1. hexagonal-diamond germanium, (11-20) in-plane biaxial strain of +2.4%: Tersoff (force field) atomic volume 23 Å^3/atom; vs expt.: unstrained Ge (Fd-3m): volume 22.64 Å³/atom (298 K, diffraction)
2. NbNiCuAl (F-43m): DFT-PBEsol enthalpy of formation -0.3 eV/atom